Task: estimate the r²SCAN-L result for C1 In1 Sc2 Sn1 in #123.
Answer: reflectance at 589 nm 53.63 %, 589 nm refractive index 3.477, extinction coefficient at 589 nm 3.154, 193 nm refractive index 1.185 and extinction coefficient at 193 nm 2.000

Q: What does r2SCAN meta-GGA give for Cl6 Cu1 Ni1 Rb2 in #164?
A: The volume per atom is 24.8 A^3/atom.

Experimentally, GeSe (Pnma) has a formation enthalpy of -50.3 kJ/mol, or -0.261 eV/atom (298.15 K, fluorine combustion calorimetry).
Task: estimate the r²SCAN+rVV10 result for GeSe in P63/mmc.
Answer: ΔH_f -0.08 eV atom⁻¹

Q: What does mTASK give for Bi4 Mg5 Sr1 in #164?
A: The calculated lowest direct band-gap energy E_dir is 1.839 eV.

Task: estimate the r2SCAN meta-GGA result for Ag8 Cu1 Sn3 in #156.
Answer: density 9.119 g/cm3, mean nearest-neighbor separation 2.862 Å, a-axis length 3.058 Å, c 28.85 Å and mean first-shell distance at the Sn site 3.059 Å

Q: What does SevenNet-l3i5 (machine-learned potential) give for Mo1 Si3 V4 in #140?
A: The bulk modulus B is 201 GPa.

Q: What does LDA+U give for Cl1 Cu1 I1 in #1 (P1 order with 50% unlike pairs)?
A: The DOS within ~0.4 eV of E_F is 0.459 states/eV per atom.

Task: estimate the DFT (PBEsol) result for Cd2 Mn2 S1 Se3 in #1 (+1.2% uniaxial strain along [001]).
Answer: largest atomic spin magnetic moment 4.133 Bohr magnetons, total energy per atom referenced to zero strain 0.445 meV per atom and uniaxial stress (+ tensile, − compressive) 0.501 GPa

Q: What does DFT (PBEsol) give for Ga1 Ge2 Rh3 in #191?
A: The volume per atom is 16.3 A^3/atom.

Task: estimate the LC-ωPBE result for Ga2Al2PAs3 in P3m1 (+1% uniaxial strain along [0001]).
Answer: calculated lowest direct band-gap energy E_dir 6.703 eV, total energy per atom referenced to zero strain 1.073 meV per atom and uniaxial stress (+ tensile, − compressive) 1.807 GPa

Experimentally, ZnSnSb2 (I-42d) has a = 6.284, c = 12.556 Å (295 K, powder XRD) and a density of 5.752 g/cm³ (chalcopyrite, X-ray).
Task: estimate the r2SCAN meta-GGA result for ZnSnSb2 in I-42d.
Answer: a-axis length 6.311 Å, c 12.67 Å, density 5.627 g/cm3, mean nearest-neighbor separation 2.693 Å, shortest bond length from Zn to its first coordination sphere 2.645 Å and longest Zn bond length in the first coordination shell 2.645 Å

Q: What does DFT (PBEsol) give for Cr1 Mn4 Nb5 in #123 (-4.5% biaxial strain in the (001) plane)?
A: The a-axis length is 2.898 Å, the c is 15.72 Å, the density is 9.261 g/cm3, the mean nearest-neighbor separation is 2.580 Å, the shortest bond length from Cr to its first coordination sphere is 2.596 Å and the longest Cr bond length in the first coordination shell is 2.596 Å.

Task: estimate the PBEsol+DMFT result for V4ZrS10 in P-3m1 (-2% biaxial strain in the (0001) plane).
Answer: maximum dynamically screened moment of a d shell in the paramagnetic state 0.536 Bohr magnetons, largest instantaneous d-shell magnetic moment 1.854 Bohr magnetons and quasiparticle mass enhancement 1.476

Q: What does HSE06 hybrid DFT give for Cu4InSn2Sb in I4/mmm?
A: The DOS within ~0.2 eV of E_F is 0.438 states/eV per atom.

Task: estimate the r²SCAN+rVV10 result for Re1 S4 Sn1 in #12 (at 2 GPa) (remark: doubtful: the run may have ended in a false, metastable or unconverged electronic or spin state).
Answer: DOS within ~0.2 eV of E_F 0.430 states/eV per atom, spin polarisation in the vicinity of the Fermi level 21.63 % and largest atomic spin magnetic moment 0.617 Bohr magnetons

Task: estimate the HSE06 hybrid DFT result for Co1 Pt1 Y2 in #123.
Answer: ΔH_f -0.88 eV atom⁻¹